DFT-PBE run on zinc-blende GaSb (space group F4̄3m) (remark: doubtful: the pseudopotential, basis or grid may have caused an error) finished: isotropic shear modulus μ (Hill approximation) = 10.48 GPa, polycrystalline Young's modulus (Hill) = 29.20 GPa, C44 = 7.51 GPa, ν (Hill average) = 0.393, longitudinal acoustic velocity (polycrystalline average) = 3.368 km s⁻¹, polycrystalline shear wave velocity = 1.413 km s⁻¹; vs measured: shear modulus = 34.2 GPa (isotropic average of measured elastic constants), Young's modulus = 76 GPa (cubic, 298 K), C44 = 43.3 GPa (cubic, 298 K), Poisson's ratio = 0.31 (zincblende), longitudinal speed of sound = 4.26 km/s (298 K), transverse speed of sound = 2.52 km/s
DFT-r2SCAN run on cesium rubidium silver fluoride CsRbAg₂F₆ (space group I422) finished: ΔHf = -2.09 eV atom⁻¹
PBE+D3(BJ) run on indium gallium sulfide InGaS₂ (space group P3̄m1), +0.75% biaxial strain in the (0001) plane finished: a-axis lattice constant = 3.751 Å, lattice constant c = 15.79 Å
DFT (LDA) run on MoSeTe (space group Pmn2₁), two-dimensional structure, 1L nanosheet finished: N(E) within ~0.2 eV of EF = 0.241 states/eV per atom